DFT results

When Al$_{5}$As$_{4}$Sb (#160) is calculated with HISS, the computed band gap is 1.4 eV.
We ran MACE-MPA-0 (machine-learned potential) on CrV$_{4}$ (#166) ([11$\bar{2}$0]–[0001] shear strain: +0.75%) (remark: without LO-TO splitting) and found that its highest-frequency Γ mode without LO–TO splitting is 293 cm-1.
When Tl$_{3}$TeCl (#12) is calculated with PBEsol0, the computed band gap is 1.3 eV.
We ran LDA (VWN) on Pd$_{2}$CuV (#123) and found that its near-Fermi-level density of states (DOS, window half-width ≈ 0.4 eV) is 0.874 states/eV per atom.
We ran optPBE-vdW on NbZrAg (I4mm) and found that its ΔE$_{f}$ is 0.1 eV atom⁻¹.
When the Er-In-Cu compound ErInCu4 (F-43m) is calculated with HSE06, the computed band gap is 0.0 eV.
When BiLi$_{3}$Te$_{4}$ (#65) is calculated with HSE06 (remark: without LO-TO splitting), the highest-frequency Γ mode without LO–TO splitting is 265 cm-1.
We ran PET-OMat-S (machine-learned potential) on AgPdSrBa (#216) and found that its bulk modulus K is 32 GPa.
We ran HSE06 on indium tantalate (InTaO$_{4}$) (#216) and found that its ΔE$_{f}$ is -2.3 eV atom⁻¹.
When Ag$_{4}$CaBaS$_{4}$ (#12) is calculated with HSE06, the ΔE$_{f}$ is -1.0 eV atom⁻¹.
We ran r2SCAN+SOC on Cu$_{2}$ScCaSi$_{2}$ (#164) and found that its average volume per atom is 18 Å³ per atom.
We ran r2SCAN on TiSiC$_{2}$ (#156) (ε_[0001] = -3%, uniaxial) and found that its average volume per atom is 12 Å³ per atom.
When Cu2SnTe3 (Imm2) (+1.6% biaxial strain in the (001) plane) is calculated with HSE06, the strain-induced change in total energy is 2.846 meV/atom and the average in-plane normal stress (+ tensile, − compressive) is 0.960 GPa.
When Heusler GaMnCo$_{2}$ (#225) is calculated with rev-vdW-DF2, the near-Fermi-level density of states (DOS, window half-width ≈ 0.2 eV) is 0.575 states/eV per atom, the average Fermi velocity is 1.935 10⁵ m/s, the degree of spin polarisation around E$_{F}$ is 75.12 % and the largest on-site spin moment is 2.668 μ_B. As measured, it has an ordered moment of 3 μB (L21, for Mn).
When Al$_{2}$ZnTa (#123) is calculated with WC, the near-Fermi-level density of states (DOS, window half-width ≈ 0.2 eV) is 0.443 states/eV per atom and the average Fermi velocity is 6.146 10⁵ m/s.
When Ag$_{2}$BaSiSe$_{4}$ (#121) is calculated with LDA, the average volume per atom is 24 Å³ per atom.
When MoWSiGe$_{3}$ (#8) is calculated with optB88-vdW (remark: doubtful: it includes the strain energy of another functional's geometry), the ΔE$_{f}$ is 0.1 eV atom⁻¹.
We ran SevenNet-l3i5 (machine-learned potential) on Sn$_{2}$ZnCdSb$_{4}$ (#82) and found that its average volume per atom is 34 Å³ per atom.
We ran DD-RSH-CAM+SOC on tantalum pentoxide (Ta$_{2}$O$_{5}$) (#65) (under biaxial strain of +3.6% in the (100) plane, other dimensions fixed) and found that its computed minimum direct band gap is 4.932 eV. When unstrained Ta2O5 (Amm2) is measured, the band gap is 4.0 eV (powder, diffuse reflectance).
We ran r2SCAN on BiAu$_{4}$In$_{4}$Sb$_{3}$ (#215) and found that its average volume per atom is 26 Å³ per atom.
When Ge$_{2}$Si (#141) (+2% biaxial strain parallel to (110)) is calculated with LDA, the average volume per atom is 22 Å³ per atom.
When Zr$_{2}$TiN (#71) (in the HfZr$_{2}$N lattice) is calculated with rev-vdW-DF2, the near-Fermi-level density of states (DOS, window half-width ≈ 0.2 eV) is 0.701 states/eV per atom and the average Fermi velocity is 2.962 10⁵ m/s.
We ran WC on Pt$_{4}$I$_{5}$Br$_{3}$ (#1) (remark: doubtful: it includes the strain energy of another functional's geometry) and found that its PtI$_{2}$–PtBr$_{2}$ mixing energy (P21/c endmembers as reference) is 5.069 meV/atom.
When Pb$_{5}$S$_{3}$Se$_{2}$ (#166) (ε_[0001] = -4.5%, uniaxial) is calculated with LDA, the average volume per atom is 26 Å³ per atom.
When CaAgSbO$_{4}$ (#82) is calculated with PBEsol, the hole effective mass (harmonic mean over directions) is 5.642 m₀, the shear modulus (VRH average) is 3.62 GPa, the VRH Young's modulus is 10.53 GPa, the elastic constant C$_{11}$ is 57.76 GPa and the elastic constant C$_{12}$ is 46.80 GPa.
We ran mBEEF on TiHgCu$_{2}$S$_{4}$ (#121) and found that its average volume per atom is 20 Å³ per atom.
We ran SCAN on ZnAu$_{2}$SiSe$_{4}$ (#82) (remark: doubtful: it includes the strain energy of another functional's geometry) and found that its ΔE$_{f}$ is -0.3 eV atom⁻¹.
When BiSc$_{3}$As$_{4}$O$_{16}$ (#3) is calculated with r2SCAN, the one-third of the trace of the high-frequency dielectric tensor is 4.373 and the long-wavelength index of refraction (isotropic average) is 2.091.
When VPt (P4/mmm) (-1% biaxial strain in the (001) plane) is calculated with LDA (VWN), the near-Fermi-level density of states (DOS, window half-width ≈ 0.2 eV) is 0.697 states/eV per atom and the average Fermi velocity is 4.675 10⁵ m/s.
We ran PET-OMAD-S (machine-learned potential) on Al2Se2Te (Immm) and found that its average volume per atom is 24 Å³ per atom.
When SiF3 (Fm-3m) is calculated with WC, the ΔE$_{f}$ is -2.6 eV atom⁻¹.
We ran r2SCAN on YAg2Si2 (I4/mmm) and found that its average volume per atom is 18 Å³ per atom.